Simulation summary

With PBEsol+DMFT, we obtain for PdRh in P-3m1, trigonal a calculated bandgap energy of 0.00 eV. With r2SCAN, we obtain for BaSc2As2 in I4/mmm a ρ_0λ along c of 20.51 10⁻¹⁶ Ω m². Calculations on Bi4S3SeTe2 in R3m, rhombohedral with PET-MAD-S 1.6+D3(BJ) (machine-learned potential) yield a formation enthalpy of -0.40 eV per atom. Calculations on SnSe2 in Pa-3, cubic with PBEsol yield a V/N of 28.5 Å^3/atom. Experimentally, SnSe2 (P-3m1) has a volume of 25.73 Å³/atom (diffraction). With PBEsol, we obtain for MgNbTi2 in P4/mmm, tetragonal an elastic stiffness constant C13 of 64.48 GPa, an elastic stiffness constant C33 of 84.02 GPa, an elastic stiffness constant C44 of 45.70 GPa, an intraband plasma frequency ω_p (isotropic average) of 4.117 eV, an ω_p (basal plane) of 4.231 eV and an unscreened plasma frequency along c of 3.881 eV. Calculations on BaScF5 in P4/mmm with PBEsol yield a formation enthalpy of -3.87 eV per atom. With HSEsol, we obtain for GaAlZn4Sr2Ge2 in Amm2, orthorhombic a calculated bandgap energy of 0.00 eV. Calculations on LaAgSb2 in P4/nmm with r2SCAN yield a ρ of 7.567 g/cm3, a nearest-neighbor distance averaged over all atoms of 3.040 Å, an a-axis lattice constant of 4.403 Å, a cell length c of 11.10 Å and a ⟨d⟩ from the Ag site to its 4 NNs of 2.880 Å. Experimentally, it has a = 4.39, c = 10.84 Å (tetragonal high-temperature phase). Calculations on Ga2Ag2SeSTe2 in C2, monoclinic (+0.5% (001) biaxial strain) with WC yield a calculated bandgap energy of 0.35 eV. With PBEsol, we obtain for BaTl2S4 in Cccm a bulk modulus B_0 of 32 GPa. With r2SCAN+SOC, we obtain for SnInAg10 in C2/m, monoclinic ((001)-plane biaxial strain: +3%, cell clamped out of plane) a density of states within about 0.4 eV of the Fermi energy of 0.269 states/eV per atom. Calculations on Al2Mg6Sr in P4/mmm, tetragonal with PBEsol (remark: without LO-TO splitting) yield a highest optical phonon frequency at Γ of 332 cm-1. With PET-MAD-S 1.6 (machine-learned potential), we obtain for Ca2Si in Fm-3m, cubic (+3% strain applied along the [001] axis) an E(ε) − E(0) of 7.333 meV/atom and a uniaxial normal stress (compression negative) of 2.560 GPa. Calculations on Zr4C2AsSe in P-6m2, hexagonal with r2SCAN yield a ρ of 6.831 g/cm3, a nearest-neighbor distance averaged over all atoms of 2.458 Å, an a-axis lattice constant of 3.480 Å, a cell length c of 12.58 Å and a ⟨d⟩ from the Zr site to its 3 NNs of 2.357 Å. Calculations on AlB2Sb3 in P3m1 with HSE06 yield a calculated bandgap energy of 0.33 eV. With PET-OMAD-S (machine-learned potential), we obtain for MoGe in P2_13, cubic (remark: without LO-TO splitting) a highest optical phonon frequency at Γ of 302 cm-1.